Simulation summary

At the MACE-MPA-0 (machine-learned potential) level, SrMnBi2 [P4/nmm] shows an energy of formation of -0.30 eV per atom.
According to PBEsol, a 2D form of BiSbS3 (+1.6% biaxial strain in its plane) (remark: doubtful) has an ionization potential of 6.11 eV.
According to PBEsol, La3AgSiS7 [P63, no. 173] has a calculated smallest direct gap of 1.962 eV.
At the PBE+U level, Sr2VNbO6 [P4/mmm, no. 123] (-2.25% biaxial strain in the (001) plane) shows a net moment of 0.20 μB per atom.
According to PET-OMat-S (machine-learned potential), ZrTi3NbN5 [I4mm, no. 107] has an energy of formation of -1.58 eV per atom.
According to r²SCAN+D3(BJ), WMoS2Se2 [Pm] (+3% biaxial strain in the (001) plane) has a calculated smallest direct gap of 0.978 eV. As measured, WMoS2Se2 (alloy, P63/mmc) has an optical gap of 1.74 eV (nanostructure, UV-Vis absorbance).
According to PBE+U, wurtzite NiO (on the lattice of ZnO) has a largest spin moment on one atom of 1.699 μB. When unstrained NiO (rocksalt (cubic), antiferromagnetic, Fm-3m) is measured, the ordered moment is 1.77 μB (for Ni).
According to HSE06@PBE, ordered Sn0.25Ge0.5Si0.25O2 [Imm2, no. 44] has a calculated band gap of 3.74 eV.